Computed values

Task: estimate the HSE06 result for zircon-type yttrium chromate(V).
Answer: bulk modulus 134 GPa
Experiment gives YCrO4 (I41/amd) a bulk modulus of 136 GPa (zircon, powder, 300 K, high-pressure XRD).

Q: What does revPBE give for 1T-NiTe2 (P-3m1)?
A: The spin moment of Ni is 0.00 μB.

Q: What does HSEsol give for MgCr2O4 (Cmcm)?
A: The isotropic shear modulus is 113 GPa, the isotropic Young's modulus is 290 GPa, the isotropic Poisson's ratio is 0.279, the elastic constant C11 is 430 GPa, the elastic constant C12 is 129 GPa and the elastic constant C13 is 81.7 GPa.

Task: estimate the r²SCAN+D4 result for trigonal cesium antimony chloride (No. 150).
Answer: computed least direct gap 2.61 eV
Experimentally, Cs3Sb2Cl9 (orthorhombic beta phase, Pnma) has an optical gap of 2.86 eV (UV-vis absorption).

Task: estimate the HSE06 result for Sr<sub>2</sub>CuO<sub>2</sub>Br<sub>2</sub> (No. 139) (on the r2SCAN+D4 structure) (remark: on the structure from r²SCAN+D4, of the electrons alone, at long wavelengths).
Answer: refractive index 1.98 and birefringence 0.131

Q: What does HSE06, corrected for spin-orbit coupling give for CsBa<sub>2</sub>SnS<sub>4</sub>Cl (No. 14)?
A: The formation energy is -1.72 eV/atom.

Q: What does vdW-DF2 give for Cs<sub>2</sub>KMnF<sub>6</sub> (No. 225)?
A: The lattice constant a is 9.208 Å.
As measured, Cs2KMnF6 (Fm-3m) has a = 9.067 Å (single crystal, single-crystal X-ray diffraction).

Task: estimate the B3LYP result for Mg2Cu (Fddd).
Answer: lattice constant a 5.299 Å, lattice constant b 9.135 Å and lattice constant c 18.313 Å
Measurements on Mg2Cu (Fddd) find a = 5.284, b = 9.07, c = 18.25 Å (diffraction, on the paper's own axes).

Q: What does r²SCAN+rVV10, corrected for spin-orbit coupling give for iridarsenite (IrAs2) (P21/c)?
A: The formation energy is -0.55 eV/atom.

Q: What does r²SCAN+rVV10 give for YGa (No. 63)?
A: The volume is 23.6 Å³/atom.
As measured, it has a volume of 23.79 Å³/atom (diffraction).

Q: What does r2SCAN give for scheelite calcium tungstate?
A: The cohesive energy is 6.43 eV per atom.

Q: What does vdW-DF-cx give for α-calcium hydride?
A: The lattice constant a is 5.833 Å, the lattice constant b is 3.539 Å and the lattice constant c is 6.719 Å.
In the lab, CaH2 (Pnma) shows a = 5.97, b = 3.602, c = 6.834 Å (150 K, diffraction, on the paper's own axes).

Task: estimate the PBEsol result for K2B4O7 (P-1).
Answer: computed least direct gap 4.98 eV

Task: estimate the r²SCAN+rVV10 result for TlBiTe2 (R-3m).
Answer: cohesive energy 2.82 eV per atom

Task: estimate the r²SCAN+D4 result for CsCl-type ruthenium aluminide.
Answer: lattice constant a 2.975 Å
As measured, RuAl (Pm-3m) has a = 2.992 Å (diffraction).

Q: What does vdW-DF2 give for γ-CuTi-type ZrAg?
A: The volume is 21.9 Å³/atom.
In experiments on it, the volume is 19.85 Å³/atom (diffraction).

Task: estimate the SCAN result for TaCl<sub>5</sub> (tantalum pentachloride) (No. 12).
Answer: volume 27.4 Å³/atom
Experimentally, it has a volume of 26.38 Å³/atom (193 K, diffraction).

Q: What does r²SCANh give for wurtzite ZnO (P63mc)?
A: The isotropic shear modulus is 44.1 GPa, the isotropic Young's modulus is 121 GPa, the isotropic Poisson's ratio is 0.369, the elastic constant C11 is 217 GPa, the elastic constant C12 is 132 GPa and the elastic constant C13 is 115 GPa.
Experimentally, ZnO (P63mc) has a shear modulus of 47 GPa, a Young's modulus of 123 GPa, a Poisson's ratio of 0.345 (isotropic average of measured elastic constants), a C11 of 209.7 GPa (zincite, single crystal, 298 K), a C12 of 121.1 GPa (single crystal) and a C13 of 104.6 GPa (bulk).

Q: What does HSE06 give for β-potassium chromate?
A: The formation energy is -1.85 eV/atom.
In the lab, it shows a formation enthalpy of -1403.7 kJ/mol, or -2.0783 eV/atom (298 K).

Q: What does HSE06+D3 give for C15 ZrMo<sub>2</sub> (No. 227)?
A: The magnetic moment is 0.00 μB/atom.

Q: What does BEEF-vdW give for YbTe (Fm-3m)?
A: The volume is 33.0 Å³/atom.
As measured, it has a volume of 32.31 Å³/atom (diffraction).

Task: estimate the AM05 result for fcc palladium hydride.
Answer: formation energy -0.14 eV/atom

Task: estimate the HSEsol result for LaNi (No. 63).
Answer: formation energy -0.29 eV/atom
In experiments on it, the formation enthalpy is -49.6 kJ/mol (298 K, high temperature calorimetry).

Q: What does PBEsol give for cubic cadmium indium sulfide?
A: The volume is 22.8 Å³/atom.
In experiments on it, the volume is 22.48 Å³/atom (diffraction).